Computed values

LuYO₃ (space group P3m1) / HSE06 hybrid DFT / calculated max. energy gap near EF 5.998 eV / calculated HOMO-LUMO gap 5.998 eV
L10 CoPt (space group P4/mmm), (110) surface, 5.7 Å film / PET-OMat-S (machine-learned potential) / surface formation energy 2.21 J/m^2
rock-salt ZrN(001), film thickness 6.9 Å / DFT-LDA / work function φ 2.62 eV; vs experiment: ZrN (Fm-3m): work function 3.9 eV
chalcopyrite ZnGeP2 (space group I-42d) / DFT (PBE) / formation enthalpy -0.23 eV per atom; vs experiment: formation enthalpy -96.7 kJ/mol
Hf₂TiCN₂(001) (space group I4/mmm), film thickness 13.7 Å / DFT (PBE) / work function φ 2.40 eV
IrSbTe(100) (space group Pca2₁), film thickness 12.8 Å / DFT (PBE) / calculated E_gap 0.20 eV
rhombohedral MoS₂ / PBE+D3(BJ) / harmonic mean of the directional hole effective masses 0.687 m_0; vs experiment: MoS2 (2H, P63/mmc): hole mass 0.8 m_e (in the basal plane, 20 K, ARPES)
NbWSe₄ (space group Cm), nanosheet, 2L / DFT-LDA / work function φ 5.70 eV
WS₂, substitutional As impurity at the S site (As_S) in a sheet, As doping level: 12.5% / r2SCAN meta-GGA (remark: doubtful) / total magnetization of the cell 0.438 μ_B / largest on-site spin moment 0.085 μ_B
PtPdSe₄ (space group P2₁/c), neutral Pd on the Pt site (Pd_Pt), 24-atom supercell / DFT (PBE) / calculated HOMO-LUMO gap 0.108 eV
3C-SiC (space group F-43m), (110) surface, 7.7 Å film, hydrogen-capped / r2SCAN meta-GGA / CBM depth below vacuum 2.82 eV
Ta₂NbC₃ (space group P-3m1), substitutional Sn impurity at the Nb site (Sn_Nb), on 1 of 4 sublattice sites / r2SCAN meta-GGA / density of electronic states g(E) within roughly 0.4 eV on either side of the Fermi level 0.321 states/eV per atom
Cs₂RbI₃ (space group I4/mmm), neutral Cs on the Rb site (Cs_Rb), 30-atom supercell / DFT-LDA / calculated max. energy gap near EF 3.800 eV / calculated HOMO-LUMO gap 3.800 eV
ZrTiSi4 (space group F222) / r2SCAN meta-GGA / density of electronic states g(E) within roughly 0.4 eV on either side of the Fermi level 0.333 states/eV per atom
V₂CN (space group P4/mmm) / DFT (PBE) / a 2.928 angstrom / unit cell dimension c 4.160 angstrom / ρ 5.955 g cm⁻³ / mean NN distance 2.070 angstrom / shortest interatomic distance d_min 2.070 angstrom
beta-Si3N4 (space group P63/m), (0001) surface, 5.8 Å film / PW91 / ionization potential (IP) 6.25 eV